{"compound": "CuBiSe₂", "space_group": "P3m1", "method": "HSE", "calculated smallest direct gap [eV]": 0.80}
{"compound": "WZn₃O₆", "space_group": "C2/c", "method": "r²SCAN", "calculated smallest direct gap [eV]": 2.65}
{"compound": "NbFeAgLiO₅", "space_group": "C2", "method": "HSE", "calculated smallest direct gap [eV]": 3.08}
{"compound": "Zn₂BaS₃", "space_group": "Pmmm", "method": "r²SCAN", "calculated smallest direct gap [eV]": 1.26}
{"compound": "Sb₃Te₅", "space_group": "P2₁/m", "method": "r²SCAN+rVV10", "calculated smallest direct gap [eV]": 0.11}
{"compound": "VFe₃S₄", "space_group": "Cc", "method": "HSE", "calculated smallest direct gap [eV]": 1.81}
{"compound": "Cr₂ZnRb₂Se₄", "space_group": "P4₂/nnm", "method": "HSE", "calculated smallest direct gap [eV]": 0.37}
{"compound": "Ru₂OBr₂Cl₄", "space_group": "C2/m", "method": "HSE", "calculated smallest direct gap [eV]": 1.18}
{"compound": "delta-aluminium oxyhydroxide", "space_group": "Pmn2₁", "method": "HSE", "calculated smallest direct gap [eV]": 7.95}
{"compound": "Nb₂Fe₂YCa₂NaO₁₂", "space_group": "Cc", "method": "r²SCANh", "calculated smallest direct gap [eV]": 2.76, "mass per unit volume [g/cm³]": 4.87, "formation energy ΔE_cp relative to the most competing phases [meV/atom]": 51}
{"compound": "SnBiGeO₅", "space_group": "Pnn2", "method": "r²SCAN+rVV10", "calculated smallest direct gap [eV]": 2.10}
{"compound": "Ag₄CaO₃", "space_group": "P-1", "method": "r²SCAN", "calculated smallest direct gap [eV]": 0.17}
{"compound": "CoSiB₂O₆", "space_group": "R-3", "method": "r²SCAN+U", "calculated smallest direct gap [eV]": 3.86}
{"compound": "TiZnSb₂O₆", "space_group": "P1", "method": "r²SCAN+rVV10", "calculated smallest direct gap [eV]": 2.99}
{"compound": "Mn₂HTeBr", "space_group": "I4mm", "method": "r²SCAN+rVV10", "calculated smallest direct gap [eV]": 0.63}
{"compound": "BeH₅B", "space_group": "I2₁2₁2₁", "method": "HSE", "calculated smallest direct gap [eV]": 7.02}
{"compound": "ReSr₂O₄", "space_group": "P4/n", "method": "HSE", "calculated smallest direct gap [eV]": 2.24, "mass per unit volume [g/cm³]": 6.01, "formation energy ΔE_cp relative to the most competing phases [meV/atom]": -5}
{"compound": "silver difluoride", "space_group": "Cmce", "method": "HSE", "calculated smallest direct gap [eV]": 2.74, "observed": "AgF2 (alpha-AgF2, Pbca): band gap 2.2 eV (ceramic, spectroscopic ellipsometry)"}
{"compound": "Ga₂O₅Se", "space_group": "P-1", "method": "r²SCAN+rVV10", "calculated smallest direct gap [eV]": 4.03}
{"compound": "Li2Mn2GeO5", "space_group": "Cmc21", "method": "HSE", "calculated smallest direct gap [eV]": 2.21}
{"compound": "VAl₂O₄", "space_group": "Imma", "method": "HSE", "calculated smallest direct gap [eV]": 2.80, "mass per unit volume [g/cm³]": 4.20, "formation energy ΔE_cp relative to the most competing phases [meV/atom]": 36}
{"compound": "3R-zirconium dichloride", "method": "HSE", "calculated smallest direct gap [eV]": 2.06}
{"compound": "NbAlPtO₆", "space_group": "P2₁2₁2", "method": "r²SCAN", "calculated smallest direct gap [eV]": 0.96}
{"compound": "NaSb₂Si₂O₆N", "space_group": "R32", "method": "HSE", "calculated smallest direct gap [eV]": 3.80}